Simulation summary

When LaScCu2Si2 [P-3m1] is calculated with r²SCAN, the formation energy is -0.7 eV/atom.
When CrSiV6 [#200] is calculated with r²SCAN, the magnetic moment is 0.0 μB/atom.
We ran strained cells' levels (r2SCAN, without spin-orbit coupling) on NaGaS2 [I-42d] and found that its holes' deformation potential is 1.3 eV.
When InScTe3 [#62] is calculated with r²SCAN, the volume is 35 Å³/atom.
We ran r²SCAN on WC-type niobium mononitride(20-21) and found that its surface energy is 3.0 J/m2.
When Ga2S2Te [#9] is calculated with r2SCAN+rVV10, the formation energy is -0.6 eV/atom.
When CaO6SnTi2 [#25] is calculated with HSE06, the formation energy is -2.8 eV/atom.
We ran r²SCAN on KSbZn [#194] and found that its magnetic moment is 0.0 μB/atom.
When Fe2Ni15Y2 [#166] is calculated with r²SCAN, the formation energy is -0.2 eV/atom.
We ran r2SCAN+rVV10 on InSe6Ti3 [#164] and found that its magnetic moment is 0.0 μB/atom.
We ran HSE06 on KVO3 [Pbcm] and found that its calculated band gap is 4.7 eV. Experimentally, it has a band gap of 3.1 eV (powder, 295 K, diffuse reflectance).
We ran r2SCAN+DMFT at 600 K with a fixed double counting on Fe6Ga6Tb [#71] and found that its resistivity's change with a tenth of the assumed scattering rate is 7 %, its paramagnet's power factor at 600 K by DMFT is 0.2 μW/(cm K²) and its paramagnet's electronic thermal conductivity at 600 K by DMFT is 9.9 W/(m K).
We ran r²SCAN on HRh6Ti2 [#225] and found that its phonon-limited resistivity at 300 K along the best direction in r2SCAN, with any correction for spin-orbit coupling is 10.31 μΩ cm.
We ran HSE06 on La3YO6 [R-3] and found that its lattice thermal conductivity along a at 300 K by the Boltzmann equation in HSE06 is 7.37 W/(m K), its lattice thermal conductivity along b at 300 K by the Boltzmann equation in HSE06 is 7.37 W/(m K), its lattice thermal conductivity along c at 300 K by the Boltzmann equation in HSE06 is 6.45 W/(m K), its free path beyond which half of the heat is carried at 300 K by the Boltzmann equation in HSE06 is 90.2 nm, its mean lattice thermal conductivity with one isotope of each element at 300 K by the Boltzmann equation in HSE06 is 7.07 W/(m K) and its share of the heat-carrying phonons' scattering that is by four-phonon collisions at 300 K by the Boltzmann equation in HSE06 is 2.9 %.
When Sr5CrN5 [C2/m] is calculated with HSE06, the calculated least direct gap is 0.77 eV and the calculated band gap with spin-orbit coupling is 0.59 eV.
When D019 Ir3W [#194] is calculated with r²SCAN, the spin polarisation of the current, negative for the minority spin is 0.00 %, the lowest plasma frequency of any direction is 4.84 eV, the highest plasma frequency of any direction is 5.26 eV, the resistivity times mean free path is 10.7 10⁻¹⁶ Ω m², the resistivity times mean free path, along the best axis is 9.4 10⁻¹⁶ Ω m² and the resistivity times mean free path, along the worst axis is 11.4 10⁻¹⁶ Ω m².
We ran Meep, on r2SCAN on LiO2Ru [#58] and found that its wire-grid extinction ratio at 248 nm is 13.4 dB and its wire-grid transmittance at 248 nm is 61 %.
When SnTe4Zr [#36] is calculated with r2SCAN+rVV10, the lattice thermal conductivity in its best direction at 300 K by the Boltzmann equation in r2SCAN is 5.95 W/(m K).
We ran r2SCAN+rVV10 with the gap of HSE06, with independent particles on chalcopyrite AgGaSe2 [I-42d] and found that its highest principal long-wave refractive index is 2.70 and its energy of the single oscillator that stands for its dispersion is 4.5 eV.
When Cu2O3Si [#36] is calculated with HSE06 with spin-orbit coupling where it matters, at 300 K, the density-of-states mass of the electrons in HSE06 is 0.73 mₑ.
When Ag2GaInO4 [#12] is calculated with TASK, the calculated excess of the least direct gap over the band gap in TASK is 0.44 eV.
When AlAsGaP [#24] is calculated with HSE06, the calculated least direct gap is 2.21 eV, the calculated band gap with spin-orbit coupling is 2.09 eV, the density is 3.88 g/cm³ and the energy above competing phases is 21 meV/atom.
When CaMg30O32V [#123] is calculated with Boltzmann equation in r2SCAN+U, the mean width of the phonons, as a share of their frequency, at 300 K by the Boltzmann equation in r2SCAN+U is 0.80 %.
When Ta3Te2 [#139] is calculated with fully quasi-harmonic phonons in HSE06+D3 (with r2SCAN's k-mesh correction), the mean linear thermal expansion at 300 K in the full quasi-harmonic approximation by HSE06 is 8.4 10⁻⁶/K.
When Ba3Hf2O7 [#139] is calculated with r2SCAN0, the electronic permittivity is 3.79, the lowest optical vibration at Γ is 66 cm⁻¹ and the highest vibration at Γ, with the longitudinal shift is 707 cm⁻¹.
We ran HSE06 on Ag2HgGeSe2S2 [C2] and found that its calculated band gap is 0.9 eV.
When CuGaMg2Te4 [#121] (temperature: 300, mass of: Te, mass: 79.0) is calculated with Boltzmann equation in r2SCAN, with Te's mass set to 79, the share of the lattice thermal conductivity that is tunnelling between modes at 300 K by the Boltzmann equation in r2SCAN, with one element's mass changed is 2.00 %, the share of the heat-carrying phonons' scattering that is by four-phonon collisions at 300 K by the Boltzmann equation in r2SCAN, with one element's mass changed is 17.0 %, the free path beyond which half of the heat is carried at 300 K by the Boltzmann equation in r2SCAN, with one element's mass changed is 111.0 nm, the lattice thermal conductivity along a at 300 K by the Boltzmann equation in r2SCAN, with one element's mass changed is 6.87 W/(m K), the lattice thermal conductivity along b at 300 K by the Boltzmann equation in r2SCAN, with one element's mass changed is 6.87 W/(m K) and the lattice thermal conductivity along c at 300 K by the Boltzmann equation in r2SCAN, with one element's mass changed is 5.94 W/(m K).
We ran r²SCAN on Al2Ir3Ti [#164] (remark: the magnetic order is undecided) and found that its largest atomic moment is 0.29 μB, its magnetisation is 0.13 T, its size of the spin polarisation at Fermi level is 70 % and its lead of parallel spins over the best other order is 3 meV per magnetic atom.
We ran r²SCAN on CsS2Sb [#14] and found that its electronic permittivity is 4.90, its lowest optical vibration at Γ is 30 cm⁻¹, its highest vibration at Γ, with the longitudinal shift is 382 cm⁻¹ and its mean frequency of the polar vibrations is 55 cm⁻¹.
When KAg3TeSe [C2/m] is calculated with r2SCAN+rVV10, the volume is 26 Å³/atom.
When NTaTi [#156] is calculated with GGA-PBEsol, the bulk modulus is 247 GPa.
When Ta11W5 [#6] is calculated with r²SCAN, the mean ε2 of the transitions between bands from 800 to 2500 nm is 19.0, the mean absorption of a small sphere in water from 700 to 1350 nm is 6.1 μm² per μm³ and the mean absorption of a small sphere in water from 400 to 700 nm is 13.5 μm² per μm³.